DFT results

Crystal & Symmetry & System & Method & Remark & Result & experiment \\
\hline
NbTiHf$_{2}$N$_{4}$ & No. 74 & ordered Imma structure with 62% unlike-atom pairs & GGA-PBE & - & average DOS within approximately ±0.4 eV of the Fermi level 0.410 states/eV per atom; energy per atom referenced to the P2/m atomic arrangement 14.59 meV/atom & - \\
Sn$_{3}$C$_{2}$Ge & No. 156 & - & GGA-PBEsol & doubtful: the k-mesh, or the interpolation on it, may be too coarse & average DOS within approximately ±0.2 eV of the Fermi level 0.240 states/eV per atom & - \\
CoAgSnSb & Pmn21 & - & GGA-PBEsol & - & calculated band gap E$_{g}$ 0.00 eV & - \\
NbTaC & No. 156 & ordered P3m1 structure with 30% unlike-atom pairs & GGA-PBE & - & volume per atom 14.0 Å³ per atom & - \\
monoclinic ZrO2 & P21/c & +1% uniaxial strain along [001] & GGA-PBEsol & - & m$_{e}$* 1.52 m0 & - \\
GaAgSSe & - & free-standing 2D crystal, same cell size and shape as InGaSSe & PW91 & - & average DOS within approximately ±0.2 eV of the Fermi level 0.591 states/eV per atom & - \\
calcium chromate (CaCrO$_{4}$) & No. 141 & - & GGA-PBE & - & volume per atom 14.2 Å³ per atom & volume 13.89 Å³/atom (diffraction) \\
SnGe7 & Cm & +2.25% shear strain between [010] and [100] & GGA-PBE & - & mean NN distance 2.513 Å; shortest Ge nearest-neighbour distance 2.473 Å; first-shell Ge bond distance (max.) 2.667 Å & - \\
Hg2PF & R3m & - & PET-MAD-S 1.6 (machine-learned potential) & - & arithmetic mean of the Voigt and Reuss shear moduli 6.71 GPa; Hill-averaged Young's modulus 19.07 GPa; elastic tensor component C$_{11}$ 82.29 GPa; elastic tensor component C$_{12}$ 62.33 GPa; elastic tensor component C$_{13}$ 25.96 GPa; elastic tensor component C$_{33}$ 34.07 GPa & - \\
ZnCdTe$_{2}$ & No. 160 & biaxial ε$_{∥}$ = -2.4%, (0001) plane & WC & - & m$_{h}$* (harmonic average over directions) 0.139 m0 & - \\
Al$_{4}$Au$_{4}$ZrBa & No. 99 & - & PET-OMat-S (machine-learned potential) & - & formation energy -0.53 eV per atom & - \\
Sr2BiTaO6 & Pmm2 & - & GGA-PBE & - & m$_{e}$* 2.58 m0 & - \\